Calculated properties

DFT-PBEsol gives the (010) face of Fe<sub>3</sub>NiSi<sub>2</sub> (Amm2) (thickness t = 3.9 Å) an electronic DOS in a window of about ±0.2 eV centered on the Fermi energy of 0.654 states/eV per atom, a spin polarization near the Fermi level of -22.13 % and a max. atomic spin moment m<sub>s</sub> of 2.048 Bohr magnetons. DFT-PBE gives defect chalcopyrite Ga<sub>2</sub>Te<sub>4</sub>Zn a formation energy from the elements of -0.38 eV per atom. DFT-r2SCAN predicts that the (11-20) surface of KYS2 (R-3m) (6.1 Å film) has a conduction band minimum below the vacuum level of 2.27 eV. DFT-PBE predicts that the (100) surface of LaScTe (P4/nmm) (6.7 Å film) has an average nearest-neighbor distance of 3.117 Å, a separation of the film's two opposite outermost atomic planes of 4.458 Å and a shortest interatomic distance of 3.027 Å. vdW-DF-C09 predicts that PbSn (Cm) has a V/N of 38.9 A^3/atom. DFT-PBE gives a two-dimensional structure of Nb<sub>2</sub>SSe<sub>2</sub>Te (remark: doubtful) an E<sub>vac</sub> − E<sub>F</sub> of 4.93 eV. r²SCAN+rVV10 predicts that a neutral B vacancy defect in BW (C2/c) (32-atom supercell) has an electronic DOS in a window of about ±0.4 eV centered on the Fermi energy of 0.311 states/eV per atom. DFT (LDA) predicts that neutral interstitial Nb in Nb<sub>3</sub>S<sub>4</sub> (P6<sub>3</sub>/m) (28-atom supercell) has an electronic DOS in a window of about ±0.4 eV centered on the Fermi energy of 0.444 states/eV per atom. DFT-r2SCAN gives the (100) face of C<sub>5</sub>Hf<sub>4</sub>Zr (C2/m) (thickness t = 4.7 Å) an E<sub>vac</sub> − E<sub>F</sub> of 4.01 eV. DFT-PBEsol gives the (110) surface of diamond cubic Si (Fd-3m) (17.4 Å film, hydrogen-capped) (remark: doubtful: it includes the strain energy of another functional's geometry) a surface formation energy with respect to the bulk and H<sub>2</sub> molecules of 0.189 J/m². DFT-PBEsol predicts that the (001) face of AuSn<sub>2</sub> (I4/mmm) (thickness t = 6.5 Å) has an average nearest-neighbor distance of 2.959 Å, a separation of the film's two opposite outermost atomic planes of 3.704 Å and a shortest interatomic distance of 2.959 Å. In the lab, Na2O3Ti (phase not stated) shows a formation enthalpy of -1576.1 kJ/mol (298 K). r²SCAN+D3(BJ) gives Na<sub>2</sub>O<sub>3</sub>Ti (C2/c) (remark: doubtful: it includes the strain energy of another functional's geometry) a formation energy from the elements of -2.72 eV per atom. DFT-PBE gives Ge<sub>3</sub>N<sub>8</sub>Si<sub>3</sub> (R-3m) a lattice parameter along the a axis of 5.695 Å and a c-axis length of 13.94 Å. PBE+D3(BJ) gives Bi substituting for Se (site 1 of 2) in 4Hb-TaSe2 (P63/mmc) (1 in 24) a lattice parameter along the a axis of 3.430 Å, a c-axis length of 24.72 Å, a mean dopant–neighbour distance over the 3 closest atoms of 2.957 Å and a volume change per atom of 0.638 %. PBE+D3 gives a two-dimensional structure of AsSSbTe<sub>2</sub> (R3m) (1L) (remark: doubtful) an ionization potential of 4.73 eV. DFT-PBEsol gives HfO<sub>6</sub>Pb<sub>2</sub>Ti (I4/m) a formation energy from the elements of -2.46 eV per atom. In experiments on Fe (δ, Im-3m), the mean surface energy is 2.08 J/m² (at the melting point). PET-MAD-S 1.6 (machine-learned potential) gives the (0001) face of hcp Fe (P6<sub>3</sub>/mmc) (thickness t = 3.8 Å) a surface energy per unit area of 3.04 J/m². DFT-PBEsol gives a neutral Y vacancy defect (site 2 of 3) in LaO<sub>6</sub>Y<sub>3</sub> (P3m1) (relative to the pure elements, supercell of 30 atoms) a formation energy E<sub>f</sub> of 13.30 eV. DFT (LDA) predicts that a sheet of Ga2SeS (C2/m) (1 layer) has a conduction band minimum below the vacuum level of 4.12 eV. Experiment gives InP (P63mc) a band gap of 1.42 eV (nanostructure, 300 K, photoluminescence). DFT-HSE06 predicts that a Ge-on-P substitution in WZ InP (Ge doping level: 5.56%) has a theoretical widest band gap in the vicinity of the Fermi level of 0.768 eV, a total magnetization of the cell of 1 Bohr magnetons and a max. atomic spin moment m<sub>s</sub> of 0.137 Bohr magnetons. HSE06@PBE predicts that CdMgZn4O6 (R3) has a theoretical E<sub>g</sub> of 2.61 eV. PW91 predicts that the (11-20) face of AsGaInSb (R3m) (thickness t = 4.4 Å) has an ionization potential of 5.02 eV. DFT-r2SCAN predicts that a two-dimensional structure of GaIn<sub>5</sub>Se<sub>6</sub> (remark: doubtful) has a conduction band minimum below the vacuum level of 4.21 eV. DFT-PBE gives C<sub>3</sub>Nb<sub>2</sub>Ta<sub>3</sub>V (P3m1) an electronic DOS in a window of about ±0.4 eV centered on the Fermi energy of 0.421 states/eV per atom.